Comparing methods with experiment: C11

rock-salt ZrC
- calculated, r2SCAN: 473.4 GPa
- calculated, SCAN: 475 GPa
- calculated, HSE06: 495 GPa
- calculated, LDA: 523 GPa
- calculated, PBE: 462 GPa
- expt.: 472 GPa (single crystal, 298 K, carbon-deficient, ZrC0.89 to ZrC0.94)
- expt.: 470 GPa (roughly, at room temperature, from phonon dispersion curves)

AlB2-type ZrB2
- calculated, PBE: 562 GPa
- calculated, HSE06: 604.4 GPa
- calculated, r2SCAN: 577.7 GPa
- calculated, PBEsol: 586 GPa
- calculated, PBE0: 617 GPa
- expt.: 568 GPa (hexagonal)
- expt.: 567.8 GPa (single crystal, 300 K)

sphalerite-type CdTe
- calculated, r2SCAN: 51.8 GPa
- calculated, rev-vdW-DF2: 46.6 GPa
- calculated, PBE: 46.45 GPa
- calculated, PBEsol: 52.74 GPa
- calculated, HSE06: 51 GPa
- expt.: 53.8 GPa (single crystal, 300 K)
- expt.: 53.51 GPa (zincblende, 298 K)
- expt.: 53.5 GPa (300 K)
- expt.: 53.6 GPa (300 K)

cubic SrTiO3 (Pm-3m)
- calculated, PBE0: 358 GPa
- calculated, PBE: 313 GPa
- calculated, PET-MAD-S 1.6 (machine-learned potential): 330.9 GPa
- calculated, BEEF-vdW: 301 GPa
- calculated, HSE06: 356 GPa
- expt.: 318 GPa (single crystal)
- expt.: 317.6 GPa (cubic perovskite, single crystal, 295 K)

hcp Ho
- calculated, PBE: 79.6 GPa
- calculated, r2SCAN: 87.3 GPa
- calculated, LDA: 83.6 GPa
- calculated, PBEsol: 76.1 GPa
- calculated, r²SCAN+D4: 88 GPa
- expt.: 76.5 GPa (single crystal)

Co (Fm-3m)
- calculated, CHGNet 0.3.0 (machine-learned potential): 146.2 GPa
- calculated, LDA: 369.1 GPa
- calculated, r2SCAN: 287.7 GPa
- calculated, PBEsol: 333.7 GPa
- calculated, PBE: 293.8 GPa
- expt.: 225 GPa (298 K)

face-centered cubic Au
- calculated, EAM (force field): 186.5 GPa
- calculated, LDA: 213.4 GPa
- calculated, BLYP: 110 GPa
- calculated, PBEsol: 193.4 GPa
- calculated, PBE+rVV10L: 167.5 GPa
- expt.: 186 GPa (fcc)

rock-salt PbSe
- calculated, r2SCAN: 128.3 GPa
- calculated, HSE06: 126.4 GPa
- calculated, LDA: 152.7 GPa
- calculated, PBEsol: 138.6 GPa
- calculated, PBE: 116 GPa
- expt.: 124 GPa (300 K)

tetragonal SrMoO4
- calculated, PET-OMat-S (machine-learned potential): 106.1 GPa
- calculated, LDA: 137.6 GPa
- calculated, r2SCAN: 123.3 GPa
- calculated, PBEsol: 120.2 GPa
- calculated, PET-OMAD-S (machine-learned potential): 115.9 GPa
- expt.: 115.4 GPa (tetragonal)
- expt.: 119 GPa (ultrasound velocities)
- expt.: 115.46 GPa (single crystal)

B2 CsCl
- calculated, PBE: 32.5 GPa
- calculated, r²SCAN+rVV10: 40.5 GPa
- calculated, AM05: 32.7 GPa
- calculated, r2SCAN: 37.21 GPa
- calculated, PBE0: 34.6 GPa
- expt.: 36.44 GPa (single crystal, 298 K)

Nb (Im-3m)
- calculated, PBEsol: 265.4 GPa
- calculated, vdW-DF-cx: 261 GPa
- calculated, LDA: 276 GPa
- calculated, r2SCAN: 253 GPa
- calculated, BEEF-vdW: 238 GPa
- expt.: 246 GPa (single crystal, 298 K, adiabatic)

Gd3Ga5O12 (Ia-3d)
- calculated, PBE0: 284 GPa
- calculated, HSE06: 282 GPa
- calculated, revPBE: 231 GPa
- calculated, PBEsol: 269 GPa
- calculated, vdW-DF-cx: 267 GPa
- expt.: 285.7 GPa (garnet, single crystal, 293 K)

CsCl-type YAg
- calculated, PET-OMat-S (machine-learned potential): 96.31 GPa
- calculated, PBEsol: 108.2 GPa
- calculated, r2SCAN: 106 GPa
- calculated, LDA: 115.6 GPa
- calculated, PBE: 93.32 GPa
- expt.: 102.4 GPa (300 K, experiment quoted from Morris et al. 2004)

PrB6 (Pm-3m)
- calculated, r2SCAN: 483 GPa
- calculated, MACE-MPA-0 (machine-learned potential): 402.3 GPa
- expt.: 471 GPa (single crystal, 200 K, ultrasonic)

tetragonal TlInSe2 (I4/mcm)
- calculated, HSE06: 38.1 GPa
- calculated, vdW-DF3-opt2: 46.1 GPa
- calculated, SCAN: 43.4 GPa
- calculated, PBEsol: 46.3 GPa
- calculated, r2SCAN: 42.9 GPa
- expt.: 42.11 GPa (single crystal, ultrasonic pulse-echo overlap)

cinnabar (HgS) (P3221)
- calculated, PBE+D3(BJ): 37.18 GPa
- calculated, r²SCAN+rVV10 and r²SCAN: 41.6 GPa
- calculated, r2SCAN: 29.25 GPa
- calculated, LDA: 60.38 GPa
- calculated, PBEsol: 38.04 GPa
- expt.: 35 GPa (α (cinnabar))
- expt.: 35.36 GPa (α (cinnabar), single crystal, constant electric field)